First-principles data

When Cu2HgGeS2Te2 (C2) (+1% biaxial strain in the (010) plane) is calculated with HISS, the volume is 24.1 Å³/atom.

When Zn3AsBr2Cl (Pm) is calculated with PBEsol, the volume is 26.7 Å³/atom.

We ran MACE-MPA-0 (machine-learned potential) on AgAlSe2O8 (C2/m) and found that its volume is 14.6 Å³/atom.

In experiments on ZrNi2Si2 (I4/mmm), the volume is 13.61 Å³/atom (diffraction). When ZrNi<sub>2</sub>Si<sub>2</sub> (No. 139) is calculated with HSE06, the volume is 13.5 Å³/atom.

When FeSi-type PtAl is calculated with AM05, the volume is 14.4 Å³/atom.

In the lab, SrO2 (I4/mmm) shows a volume of 13.76 Å³/atom (diffraction). We ran r2SCAN on SrO<sub>2</sub> (strontium peroxide) (No. 63) and found that its volume is 17.4 Å³/atom.

When MgNiP (No. 139) is calculated with r²SCAN+rVV10, the volume is 13.8 Å³/atom.

When Cu<sub>2</sub>ZrP<sub>2</sub> (No. 164) is calculated with r2SCAN, the volume is 15.4 Å³/atom.

We ran r2SCAN on Sn<sub>2</sub>Ge<sub>4</sub>SiC (No. 42) (+2.4% uniaxial strain along [001]) and found that its volume is 22.1 Å³/atom.

When ScZrP2 (I41/amd) is calculated with PET-OMAD-S (machine-learned potential), the volume is 17.9 Å³/atom.

When CaY<sub>2</sub>S<sub>3</sub>O (No. 8) is calculated with LDA, the volume is 21.5 Å³/atom.

When Be<sub>5</sub>Pt (No. 216) is calculated with r2SCAN, the volume is 8.8 Å³/atom.

We ran PBEsol on Ru<sub>3</sub>Ga (No. 225) and found that its volume is 13.7 Å³/atom.

We ran HSE06 on BaCaF2 (C2/m) and found that its volume is 26.5 Å³/atom.

We ran vdW-DF-cx on BaPt2Ga2 (I4/mmm) and found that its volume is 21.2 Å³/atom.

When Na2PdClBr3 (Amm2) is calculated with vdW-DF3-opt1, the volume is 26.0 Å³/atom.

We ran r2SCAN on ordered BaZr<sub>0.5</sub>Hf<sub>0.5</sub>O<sub>3</sub> (No. 225) and found that its volume is 14.7 Å³/atom.

As measured, SnS (Pnma) has a volume of 24.31 Å³/atom (diffraction). We ran PBEsol on SnS (tin monosulfide) (No. 87) and found that its volume is 28.6 Å³/atom.

Experimentally, unstrained CuGaS2 (I-42d) has a volume of 18.75 Å³/atom (diffraction). We ran HSE06 on chalcopyrite copper gallium sulfide (-1% uniaxial strain along [110]) and found that its volume is 18.9 Å³/atom.

We ran LDA on Tl<sub>4</sub>H<sub>2</sub>SeSBr<sub>2</sub> (No. 6) and found that its volume is 24.5 Å³/atom.

When YScIn2N4 (P4/mmm) is calculated with r2SCAN, the volume is 12.9 Å³/atom.

We ran HSE06 on Pb<sub>4</sub>O<sub>2</sub>F<sub>2</sub>IBr (No. 35) and found that its volume is 23.5 Å³/atom.

When MgRhPdZn (No. 216) is calculated with LDA, the volume is 13.6 Å³/atom.

We ran PBEsol on Cu<sub>3</sub>TaS<sub>2</sub>Te<sub>2</sub> (No. 35) and found that its volume is 22.6 Å³/atom.

We ran LDA on AsS<sub>2</sub> (No. 5) (remark: doubtful: it relaxed to a cell whose proportions differ from the given one's by over 8%) and found that its volume is 20.0 Å³/atom.

We ran optPBE-vdW on Cs<sub>2</sub>SrPb<sub>2</sub>Se<sub>4</sub> (No. 12) (-1% biaxial strain in the (001) plane) and found that its volume is 37.3 Å³/atom.

We ran r2SCAN on Al4BP5 (R3m) and found that its volume is 18.9 Å³/atom.

When C2GeSi2 (R-3m) is calculated with PET-OMAD-S (machine-learned potential), the volume is 13.3 Å³/atom.

When ordered Sc<sub>2</sub>Se<sub>2</sub>Te<sub>0.5</sub>S<sub>0.5</sub> (No. 12) is calculated with SevenNet-0 (machine-learned potential), the volume is 25.4 Å³/atom.

When Ti<sub>2</sub>Ru<sub>3</sub>PtAl<sub>2</sub> (No. 123) is calculated with OFR2, the volume is 14.0 Å³/atom.

We ran HSE06 on CaScSb (No. 129) and found that its volume is 27.1 Å³/atom.

We ran PET-OMat-S+D3(BJ) (machine-learned potential) on Ba<sub>3</sub>SrAsSe<sub>2</sub>I (No. 6) and found that its volume is 36.6 Å³/atom.